First-principles data

When ordered Mg0.5Cd0.5SiAs2 [I-4] is calculated with SevenNet-0 (machine-learned potential), the mean atomic volume is 25 Å^3/atom.

In the lab, SnO (P4/nmm) shows a volume of 17.48 Å³/atom (diffraction). When romarchite (tin monoxide) is calculated with rev-vdW-DF2, the mean atomic volume is 18 Å^3/atom.